When a (010) slab of orthorhombic Al1 As1 Ni2 [Pmn2₁, no. 31] (10.8 Å slab) is calculated with DFT (r2SCAN), the density of states at the Fermi level is 0.553 states/eV per atom.

We ran DFT-PBE on a (010) slab of orthorhombic Re1 Ti1 [Cmmm, no. 65] (9.1 Å slab) and found that its surface energy is 2.51 J/m2.

When a (001) slab of scheelite calcium tungstate (5.8 Å slab) is calculated with DFT-PBE, the electron affinity is 3.26 eV.

We ran PET-MAD-S 1.6 (machine-learned potential) on a (112̄0) slab of rhombohedral Cu4 Na1 Sb2 [R3̄m, no. 166] (4.3 Å slab) and found that its surface energy is 0.78 J/m2.

We ran SevenNet-l3i5 (machine-learned potential) on tetragonal Al2 Ga5 In1 P8 [I4̄, no. 82] and found that its volume is 21.5 Å³/atom.

We ran PBE+D3(BJ) on the P_{Se} defect (next to 1 Cd and 3 Zn) in trigonal Cd1 S1 Se1 Zn1 [P3m1, no. 156] (site fraction 1/8) (remark: doubtful: it includes the strain energy of another functional's geometry) and found that its substitution energy is 1.77 eV.

When a (101̄0)-oriented slab of TaN (tantalum nitride) (~8 Å thick, outermost Ta replaced by W) is calculated with DFT-PBE, the work function is 4.48 eV.

We ran MACE-MPA-0+D3(BJ) (machine-learned potential) on rhombohedral Al1 Ga1 In2 O6 [R3, no. 146] and found that its energy of formation is -2.11 eV/atom.

When the (110) surface of TiSi [Fm-3m] (5.3 Å film) is calculated with DFT-PBEsol, the work function is 4.48 eV.

When the (10-10) surface of wurtzite AlN [P63mc] (8.1 Å film) is calculated with LAK (remark: doubtful: it includes the strain energy of another functional's geometry), the surface energy is 2.29 J/m2.

We ran DFT (LDA) on a (111) slab of vacancy-ordered double perovskite cesium tin(IV) chloride (6.2 Å slab) and found that its ionization energy is 6.89 eV.

We ran DFT-PBEsol on the (001) surface of monoclinic HfO2 [P21/c] (13.2 Å film) (remark: doubtful: it includes the strain energy of another functional's geometry) and found that its surface energy is 1.77 J/m2.

When monoclinic C1 Ge2 Si8 Sn1 [C2, no. 5] is calculated with TPSS, the density of states within about 0.4 eV of the Fermi level is 0.080 states/eV per atom.

When Pb substituting for Ga in a sheet of GaSe (under +2% of biaxial strain in its plane, 1 in 18) is calculated with MACE-MPA-0 (machine-learned potential), the substitution energy is 1.29 eV.

We ran hybrid DFT (HSE06) on a sheet of MnBi2Se2Te2 [R-3m] (2 layers) and found that its largest spin moment on one atom is 4.429 μB.

We ran DFT-PBE on a (100) slab of orthorhombic In2 S1 Se1 [Pmn2₁, no. 31] (4.1 Å slab) and found that its ionization energy is 5.60 eV.

We ran DFT-PBEsol on a (110) slab of rutile germania [P4₂/mnm, no. 136] (9.4 Å slab) and found that its electron affinity is 6.44 eV.

We ran WC on F substituting for O (6-fold site) in tetragonal BaPbO3 [I4/mcm] (16.7% F) and found that its theoretical gap between filled and empty levels is 0.000 eV.

We ran WC on triclinic Al1 Ga6 In1 N8 [P1, no. 1] (remark: doubtful: it includes the strain energy of another functional's geometry) and found that its energy of mixing from InGa3N4 and AlGa3N4 in the Cm structure is -0.232 meV/atom.

We ran DFT-PBE on a (112̄0) slab of trigonal Cd2 Te3 Zn1 [P3m1, no. 156] (6.9 Å slab) and found that its ionization energy is 5.29 eV.

When orthorhombic LuAlO₃ (LuAP) [Imma, no. 74] is calculated with DFT-PBEsol, the volume is 9.9 Å³/atom.

We ran PET-OMAD-S (machine-learned potential) on bcc niobium and found that its volume is 17.5 Å³/atom. When it is measured, the volume is 17.98 Å³/atom (diffraction).

We ran DFT (LDA) on trigonal As1 Br1 Ca2 [P3m1, no. 156] and found that its mean electron mass is 0.26 m_e.

When the neutral Vac_{N} defect in delta′-niobium nitride (N-rich environment, 36 atoms per supercell) is calculated with DFT (r2SCAN), the defect formation energy is 3.28 eV.